First-principles data

According to PBE+D4, ordered Rb$_{1.5}$K$_{1.5}$AgO (Pmmm, No. 47) has an energy relative to the ordered P$\bar{4}$m2 structure of -2.646 meV/atom. According to MACE-MPA-0+D3(BJ) (machine-learned potential), Mo4S7Se (Cm) has a volume per atom of 18.0 Å^3/atom. At the DFT-PBEsol level, vacancy-ordered double perovskite cesium hexachlorotellurate (-0.5% uniaxial strain along [110]) shows a min. optical phonon freq. at Γ (imag. as negative) of 43.07 cm⁻¹, a mean clamped-ion dielectric constant of 3.396 and an orientationally averaged refractive index in the long-wavelength limit of 1.843. According to DFT-PBE, InFeMo (I4mm, No. 107) has a density of electronic states g(E) within roughly 0.2 eV on either side of the Fermi level of 0.725 states/eV per atom, a mean magnitude of the group velocity on the Fermi surface of 3.137 10⁵ m/s, a degree of spin polarisation around E$_F$ of 10.88 % and a maximum spin magnetic moment on a single atom of 1.768 μ_B. According to DFT-PBEsol, ordered Hf$_{0.75}$Zr$_{0.25}$Mo$_2$ (R3m, No. 160) (+1.6% biaxial strain in the (0001) plane, other dimensions held) has a density of electronic states g(E) within roughly 0.4 eV on either side of the Fermi level of 0.608 states/eV per atom, a strain-induced change in total energy of 12.64 meV/atom and a mean in-plane normal stress in the tension-positive convention of 6.961 GPa. According to vdW-DF-cx, a 2D slab of W$_2$TaS$_5$Se has a density of electronic states g(E) within roughly 0.2 eV on either side of the Fermi level of 0.329 states/eV per atom. At the PET-OMat-S (machine-learned potential) level, Ni$_2$YbSiGe (I4mm, No. 107) (+4.5% shear strain between [100] and [001]) shows a strain-induced change in total energy of 6.303 meV/atom and a shear stress τ of 2.933 GPa. In the lab, BaTiO3 (Pm-3m) shows a band gap of 3.41 eV (thermal gap from high-temperature equilibrium conductivity (above 600 C), conductivity minimum vs PO2). At the HSE03 level, cubic BaTiO3 (Pm-3m) shows a calculated smallest direct gap of 3.046 eV. According to revPBE, ZrNb2C3 (P-3m1) has a calculated energy gap of 0.00 eV. Experimentally, Pd3Fe (atomically ordered cubic (Cu3Au type), Pm-3m) has a bulk modulus of 188 GPa (single crystal, high-pressure single-crystal neutron diffraction). At the DFT-PBEsol level, Pd$_3$Fe (Pmmm, No. 47) shows an incompressibility of 200 GPa. According to SevenNet-l3i5 (machine-learned potential), Zn$_2$Hg$_3$CdS$_6$ (P3m1, No. 156) has a min. optical phonon freq. at Γ (imag. as negative) of 20.17 cm⁻¹. According to r2SCAN+SOC, Tc$_2$ThSi$_2$ (I4/mmm, No. 139) (+1.6% biaxial strain in the (001) plane) has a volume per atom of 17.9 Å^3/atom. According to PBEsol+U, HfZr2TiS8 (P-42m) (remark: doubtful) has an orientationally averaged effective hole mass (harmonic average) of 0.511 mₑ. According to DFT-PBEsol, SZO (Pnma, No. 62) (+1.5% biaxial strain in the (001) plane) has a calculated smallest direct gap of 3.674 eV. At the DFT (LDA) level, a 2D slab of tungsten telluride shows an average two-dimensional elastic modulus E$_{2D}$ of 96.48 N/m. When unstrained SnO (P4/nmm) is measured, the band gap is 0.7 eV. At the revPBE+D3(BJ) level, alpha-SnO (P4/nmm) (-0.8% biaxial strain in the (001) plane) shows a calculated energy gap of 0.00 eV. At the HSE06@PBE level, GaAlN2 (P3m1) (+1% biaxial strain in the (0001) plane, other dimensions held) shows a calculated energy gap of 3.84 eV. According to PBEsol+U, In$_5$CuO$_8$ (F$\bar{4}$3m, No. 216) has a density of electronic states g(E) within roughly 0.4 eV on either side of the Fermi level of 0.139 states/eV per atom. According to PET-OMAD-S (machine-learned potential), ordered Ga$_{0.5}$Al$_{0.5}$P (P$\bar{4}$m2, No. 115) has a formation enthalpy of -0.48 eV atom⁻¹. According to DFT-r2SCAN, VNbK$_2$O$_6$ (P4/mmm, No. 123) has a magnetic moment per atom of 0.00 Bohr magnetons per atom. At the DFT-PBEsol level, rhombohedral perovskite potassium niobium oxide (remark: doubtful) shows a mean NN distance of 2.055 Å. At the DFT-PBEsol level, copper indium oxide (P3m1, No. 156) (+1% uniaxial strain along [0001]) shows a calculated energy gap of 0.00 eV. According to DFT-PBE, InYN$_2$ (P4/nmm, No. 129) (on the lattice of ScInN2) has a Voigt–Reuss–Hill shear modulus of 138.6 GPa, a VRH Young's modulus of 353.0 GPa, an elastic stiffness coefficient c$_{11}$ of 445.7 GPa, an elastic stiffness coefficient c$_{12}$ of 193.6 GPa and an elastic stiffness coefficient c$_{13}$ of 156.0 GPa. According to PBE+U, AlNi$_2$Gd$_2$Ho$_4$ (Immm, No. 71) has a volume per atom of 24.8 Å^3/atom.